DFT results

Compound & Symmetry & System & Functional & Remark & Result & experiment \\
\hline
La$_2$Au & Pnma & substitutional copper on the gold site, 1 out of 8 & HSE06 & - & electronic DOS in a window of about ±0.4 eV centered on the Fermi energy 0.740 states/eV per atom & - \\
Fe3As & Pm-3n & Al substituting for As, 1 in 8 & SCAN+rVV10 & doubtful & total spin moment per cell 61.11 Bohr magnetons & - \\
Y$_8$PtSe$_3$S$_4$ & R$\bar{3}$m & neutral selenium vacancy defect, relative to the pure elements, supercell of 32 atoms & SevenNet-0 (machine-learned potential) & - & defect formation enthalpy ΔH$_f$ 4.18 eV & - \\
HfSiO4 & I41/amd & Zn substituting for Si, 1 in 8 & LDA & - & total spin moment per cell 1.999 Bohr magnetons; largest local spin magnetic moment μ$_{spin}$ 0.266 Bohr magnetons & - \\
Pb$_3$Bi$_2$S$_6$ & P$\bar{1}$ & - & r2SCAN & - & unit-cell parameter a 4.097 Å; cell parameter along the b axis 7.114 Å; unit-cell parameter c 21.12 Å & - \\
Hf$_8$C$_4$N$_3$ & C2/m & - & r2SCAN & - & unit-cell parameter a 9.157 Å; cell parameter along the b axis 9.179 Å; unit-cell parameter c 6.480 Å & - \\
tantalum dioxide (TaO$_2$) & I4$_1$/a & (110)-oriented surface, 3.4 Å thick layer & PBEsol & - & specific surface energy 1.29 J m-2 & - \\
Ag$_3$BiO$_4$ & P$\bar{4}$3n & - & r2SCAN & - & crystal density 8.582 g/cm^3; avg. NN distance r$_{NN}$ 2.210 Å; unit-cell parameter a 6.135 Å; average distance between Bi and its 4 nearest neighbours 2.355 Å & - \\
(110) TaMnCo$_2$ surface & Fm$\bar{3}$m & 6.2 Å thick layer & HSE06 & doubtful: it includes the strain energy of another functional's geometry & specific surface energy 2.72 J m-2 & - \\
YScPt$_2$Ag$_2$ & Pm & - & PBEsol & - & V/N 18.7 Å³/atom & - \\
Ba$_2$Zn$_4$Ga$_3$Ge & C222 & substitutional mercury on the gallium site (5-fold site), 1 out of 9 & r2SCAN+rVV10 & - & electronic DOS in a window of about ±0.4 eV centered on the Fermi energy 0.416 states/eV per atom & - \\
Ba$_2$ZrTiO$_6$ & P4mm & substitutional scandium on the titanium site, 1 out of 4 & r2SCAN+rVV10 & - & theoretical largest gap near E$_F$ 3.018 eV; theoretical HOMO-LUMO energy gap ΔE$_{HL}$ 0.000 eV & undoped Ba2ZrTiO6 (alloy, Pm-3m): band gap 3.3 eV (diffuse reflectance) \\
(100) Sc$_2$RuZn$_4$ surface & P4/nmm & 16.7 Å thick layer & TM & - & electron work function 4.10 eV & - \\
NbRu2Al & Fm-3m & Ag substituting for Nb, 1 in 8 & r2SCAN & - & unit-cell parameter a 6.150 Å; average distance from the dopant site to its 8 nearest neighbors 2.687 Å; relative change in volume per atom -0.221 % & - \\
SrYIr$_4$ & F$\bar{4}$3m & substitutional sodium on the strontium site, 1 out of 4 & r2SCAN & - & electronic DOS in a window of about ±0.4 eV centered on the Fermi energy 0.630 states/eV per atom & - \\
TaNb$_2$Si$_6$ & C222 & substitutional indium on the silicon site (next to 2 Nb, 9 Si and 3 Ta), 1 out of 24 & r2SCAN & - & unit-cell parameter a 4.813 Å; cell parameter along the b axis 8.349 Å; unit-cell parameter c 6.614 Å; average distance from the dopant site to its 14 nearest neighbors 2.915 Å; relative change in volume per atom 1.840 % & - \\
InGaS2 & I4/mcm & - & LDA & doubtful: it includes the strain energy of another functional's geometry & formation energy -0.58 eV per atom & - \\
Cu2HgSiS4 & Pmn21 & Mo substituting for Si, 1 in 4 & PBEsol & - & total spin moment per cell 1.931 Bohr magnetons; largest local spin magnetic moment μ$_{spin}$ 1.005 Bohr magnetons & - \\
IST (In$_3$SbTe$_2$) & P$\bar{3}$m1 & (10$\bar{1}$0)-oriented surface, 14.9 Å thick layer & HISS & - & theoretical bandgap energy 0.00 eV & - \\
Au$_5$Ag$_7$ & Pmm2 & neutral gold self-interstitial, Ag-rich limit, 36-atom supercell & PET-OMAD-S (machine-learned potential) & - & defect formation enthalpy ΔH$_f$ 4.05 eV & - \\
Ba$_2$PtCuSb$_2$ & P$\bar{6}$m2 & substitutional tin on the antimony site (next to 3 Pt), 1 out of 8 & r2SCAN & - & substitutional energy 0.91 eV & - \\
Mo$_2$Rh$_2$Pt$_5$ & C2/m & - & HSE06 & doubtful: it includes the strain energy of another functional's geometry & formation energy -0.30 eV per atom & - \\
ZrNbV2Ge2 & P4mm & Hf substituting for Nb, 1 in 4 & r2SCAN & - & substitutional energy -0.49 eV & - \\
In$_4$Al$_3$As$_2$Sb$_5$ & Cm & substitutional magnesium on the indium site (site 3 of 4), 1 out of 12 & r2SCAN & - & substitutional energy 0.10 eV & - \\
MgSc5CuNi5 & Cm & - & r2SCAN & - & formation energy -0.40 eV per atom & - \\
tetragonal MoPO5 & P4/n, no. 85 & - & LDA & - & theoretical largest gap near E$_F$ 2.250 eV; theoretical HOMO-LUMO energy gap ΔE$_{HL}$ 0.426 eV & - \\
Sc$_4$Si$_3$ & I$\bar{4}$3d & neutral silicon vacancy defect, Si-rich limit, 28-atom supercell & MS0 & doubtful: it includes the strain energy of another functional's geometry & defect formation enthalpy ΔH$_f$ 2.38 eV & - \\
BaIrPdIn$_2$ & Cmme & substitutional zinc on the indium site (5-fold site), 1 out of 12 & PBEsol & - & electronic DOS in a window of about ±0.4 eV centered on the Fermi energy 0.522 states/eV per atom & - \\
Ti$_{13}$Si$_3$ & Pmm2 & substitutional arsenic on the silicon site (site 3 of 3), 1 out of 6 & HSE06 & - & electronic DOS in a window of about ±0.4 eV centered on the Fermi energy 0.577 states/eV per atom & - \\
LaSb2 & P4/nmm & (100) surface, 9.0 Å film & PBEsol & - & avg. NN distance r$_{NN}$ 3.144 Å; extent of the slab's atomic coordinates along the surface normal 7.180 Å; minimum nearest-neighbour distance 2.997 Å & - \\
(11$\bar{2}$0) Rb$_2$RhF$_6$ surface & P$\bar{3}$m1 & 5.9 Å thick layer & HSE06 & - & ionization energy 7.43 eV & - \\
Li$_2$MnF$_5$ & C2/c & - & HSE06 & - & theoretical largest gap near E$_F$ 4.233 eV; theoretical HOMO-LUMO energy gap ΔE$_{HL}$ 4.233 eV; largest local spin magnetic moment μ$_{spin}$ 3.471 Bohr magnetons & - \\